GaAl4N5 in I-4, tetragonal; PBEsol+D3(BJ); calculated minimum vertical band gap: 3.615 eV
HgInSe in P-6m2, hexagonal; PBE0-1/3; calculated minimum vertical band gap: 2.083 eV
K2H2S in C2/c; B1WC; calculated minimum vertical band gap: 4.988 eV
Mg2LaNbO6 in I4/m; r2SCAN+rVV10; calculated minimum vertical band gap: 2.108 eV
orthorhombic vanadia in Pmmn, orthorhombic, shear strain of +0.75% between the [010] and [100] directions; WC; calculated minimum vertical band gap: 2.096 eV; vs measured: unstrained V2O5 (Pmmn): smallest direct gap = 2.3 eV (powder, diffuse reflectance)
CdI2-type silicon disulfide; TASK; calculated minimum vertical band gap: 2.975 eV
Au2Hg2Sc2TeS5 in P1, triclinic; HISS; calculated minimum vertical band gap: 2.911 eV; harmonic mean of the directional hole effective masses: 1.408 m0
Ba2HfPdO6 in Fm-3m, cubic; HSE06; calculated minimum vertical band gap: 2.892 eV